First-principles data

| Compound | Space group | System | Functional | Volume [Å³/atom] | experiment |
|---|---|---|---|---|---|
| Mg3ZnS4 | R-3m | at 6 gigapascals | PET-OMat-S (machine-learned potential) | 16 | - |
| AgCu3Ni2Sn2 | R3m | at 2.5 gigapascals | PET-OMat-S (machine-learned potential) | 14 | - |
| rock-salt tin monoselenide | - | -0.75% strain applied along the [001] axis | DFT (PBEsol) | 26 | unstrained SnSe (Fm-3m): volume = 27.27 Å³/atom (diffraction) |
| InGaTe3 | C2/m | - | DFT (PBEsol) | 31 | - |
| SiGe | P-3m1 | +4.5% biaxial strain parallel to (0001) | LAK | 24 | - |
| NiCuAl | I4mm | +1% biaxial strain parallel to (100) | PET-OMat-S (machine-learned potential) | 12 | - |
| W2SSeTe2 | P3m1 | -1.5% biaxial strain parallel to (0001) | DFT (LDA) | 20 | - |
| PbSrZr2O6 | P4/mmm | - | SevenNet-l3i5 (machine-learned potential) | 15 | - |
| CdI2-type iron(II) bromide | - | - | DFT (LDA) | 23 | volume = 25.63 Å³/atom (293 K, diffraction) |
| PtNiSi2 | Pmn21 | +1.2% strain applied along the [100] axis | PET-OMat-S (machine-learned potential) | 14 | - |
| Ni3AgCuIn | P-6m2 | at 2.5 gigapascals | DFT (PBEsol) | 13 | - |
| Hf4CP3 | Pmmm | - | DFT (PBE) | 17 | - |
| AgAl | P-6m2 | - | r2SCAN+D3(BJ) | 16 | AgAl (R-3m): volume = 17.18 Å³/atom (diffraction) |
| tetragonal SrSnO3 | I4/mcm | +0.75% uniaxial strain along [001] | rigid-ion Morse (force field) | 13 | unstrained SrSnO3 (Pnma): volume = 13.13 Å³/atom (diffraction) |
| SnSi2O6 | C2 | +2.4% biaxial strain in the (100) plane | DFT (PBEsol) | 15 | - |
| Fe2CoPd | P4/mmm | -2.4% strain applied along the [001] axis | EAM (force field) | 12 | - |
| SrCaSTe | R3m | +1% uniaxial strain along [0001] | MACE-MPA-0 (machine-learned potential) | 30 | - |
| 6H-SiC | P63mc | -1% biaxial strain in the (0001) plane | DFT (PBEsol) | 10 | unstrained SiC (6-layer polytype, P63mc): volume = 10.36 Å³/atom (diffraction) |
| Ba3HfZrSnO9 | Amm2 | - | SevenNet-l3i5 (machine-learned potential) | 15 | - |
| L10 PtPd | P4/mmm | - | RPBE | 16 | - |
| HfWC2 | R-3m | +2.4% biaxial strain in the (11-20) plane | DFT (PBE) | 12 | - |
| In2GeSiO7 | Cm | - | DFT (PBEsol) | 12 | - |
| platinum monobismuthide | Pm-3m | - | SCAN | 21 | PtBi (P63/mmc): volume = 22.13 Å³/atom (diffraction) |
| niobium nitride | P63mc | - | DFT (LDA) | 13 | NbN (Fm-3m): volume = 10.52 Å³/atom (diffraction) |
| In4NPAs2 | P-42m | at 2 gigapascals | SevenNet-0 (machine-learned potential) | 24 | - |
| In2GaAl3As6 | P3m1 | - | PET-OMat-S (machine-learned potential) | 26 | - |
| zinc selenide | - | - | PBE+D3(BJ) | 23 | volume = 22.76 Å³/atom (diffraction) |
| B1 barium oxide | - | - | DFT (LDA) | 21 | - |
| Hf3W3Sb2 | R32 | - | DFT (PBEsol) | 18 | - |
| NiCu2Al | P2/m | +0.5% biaxial strain parallel to (001) | DFT (PBE) | 12 | - |
| Cd2HgS2Se | P3m1 | - | DFT (LDA) | 25 | - |
| Ca2MnB2O6 | P21/c | - | PBE+U | 12 | - |